DFT results

As measured, SrLiAs (Pnma) has a volume of 23.13 Å³/atom (295 K, diffraction). Calculations on SrLiAs in Pnma with vdW-DF-cx yield a cell volume per atom of 22.8 Å3/atom.